At the HSE06 level, SnMo2ZrSe8 in P2/m, monoclinic (at 4 GPa) shows a calculated VBM–CBM gap of 0.00 eV.
According to evGW0@PBEsol, YKCs2Br6 in Fm-3m, cubic ((001)-plane biaxial strain: +3.6%) has a calculated minimum direct band gap of 6.715 eV.
According to PBEsol+SOC, Nb5V3 in P4/mmm, tetragonal has a DOS near E_F (about ±0.2 eV) of 1.673 states/eV per atom.
At the r2SCAN level, Sn6Ge5Si in P3m1 (-0.8% biaxial strain in the (0001) plane) shows a DOS near E_F (about ±0.4 eV) of 0.162 states/eV per atom and a ⟨σ_∥⟩ (tension positive) of -0.928 GPa.
At the HSE06 level, NbZrSi in P-62m, hexagonal shows a DOS near E_F (about ±0.2 eV) of 0.817 states/eV per atom.
At the PBEsol level, Ba2NiN2 in I4/mmm shows a magnetic moment of 0.38 μ_B/atom.
According to PBEsol, B2 ZrCu (+4.5% uniaxial deformation along [111]) has a calculated VBM–CBM gap of 0.00 eV.
At the MACE-MPA-0 (machine-learned potential) level, URh5Al2 in I4/mmm shows a formation enthalpy of -0.84 eV/atom.
According to HSE06, Ga2ZnY9 in Cmmm, orthorhombic has a cell volume per atom of 28.6 Å³ per atom.
According to PBEsol, Bi2Al6Ti15As in Fmmm, orthorhombic has an incompressibility of 122 GPa.
According to r2SCAN, Al2In3N2As3 in R3m, rhombohedral ((0001)-plane biaxial strain: +2.4%) has a DOS near E_F (about ±0.2 eV) of 0.065 states/eV per atom, a strain energy of 11.36 meV/atom and a ⟨σ_∥⟩ (tension positive) of 3.645 GPa.
At the PBEsol level, AlGa2InP2N2 in P2, monoclinic (-1% uniaxial deformation along [010]) shows a DOS near E_F (about ±0.2 eV) of 0.074 states/eV per atom, a strain energy of 0.428 meV/atom and a tension-positive uniaxial stress of -0.849 GPa.
At the HSE06 level, Al6Zn6LuY2 in Fmmm, orthorhombic shows a lowest Γ-point phonon frequency excluding acoustic modes (imaginary reported as negative) of 58.99 cm-1.
At the HSE06 level, HgCuAgSiSe4 in I-4, tetragonal shows a calculated VBM–CBM gap of 0.94 eV.
At the WC level, tetragonal CoRh2Sb shows a DOS near E_F (about ±0.2 eV) of 0.526 states/eV per atom, an average electron speed at the Fermi level of 3.934 10⁵ m/s, a spin polarisation in the vicinity of the Fermi level of -18.39 %, a largest local spin magnetic moment μ_spin of 1.570 μ_B, a magnetocrystalline anisotropy per atom (positive favours an easy axis over an easy plane) of 0.139 meV/atom and a volumetric magnetocrystalline anisotropy K_mc (positive for easy axis, negative for easy plane) of 1.552 MJ/m³. When it is measured, the ordered moment is 2.24 μB (tetragonal D022 Heusler, single crystal, for Co, 10 K, single-crystal neutron diffraction).
According to N12-SX, C4H4N8O2 in P2_1/c, monoclinic (at 4.5 GPa) has a calculated minimum direct band gap of 3.285 eV.
According to PET-OMat-S (machine-learned potential), NaBiS2 in R3m has a modulus of rigidity (Hill average) of 14.47 GPa, an isotropic Young's modulus in the Voigt–Reuss–Hill (VRH) scheme of 38.65 GPa, an elastic constant C11 of 76.95 GPa, an elastic constant C12 of 22.95 GPa, an elastic constant C13 of 19.76 GPa and an elastic constant C33 of 74.23 GPa.
At the PET-OMat-S (machine-learned potential) level, Nb2CrRh in P4/mmm shows a formation enthalpy of -0.16 eV/atom.
At the PBEsol level, Co3NbTi2 in Amm2, orthorhombic (at 2.5 GPa) shows a DOS near E_F (about ±0.2 eV) of 1.323 states/eV per atom, a spin polarisation in the vicinity of the Fermi level of -26.72 % and a largest local spin magnetic moment μ_spin of 1.065 μ_B.
According to PBEsol, Ru5Fe2Si in Pbam, orthorhombic (remark: not the ground state) has a magnetic moment of 0.43 μ_B/atom.
According to r2SCAN, NiPb2O3F in P4/nmm, tetragonal (remark: doubtful: two programs disagree under PBEsol) has a lattice parameter c of 13.21 angstrom.
According to r2SCAN, GaNiCo8Nb2 in P3m1, trigonal has a magnetic moment of 0.94 μ_B/atom.
According to DD-r2SCANH, RhSi4O10 in P4/ncc, tetragonal has a magnetic moment of 0.20 μ_B/atom.
At the PBEsol level, Ta2CrCu in P4/mmm (remark: without LO-TO splitting) shows a highest-frequency Γ mode without LO–TO splitting of 272 cm-1.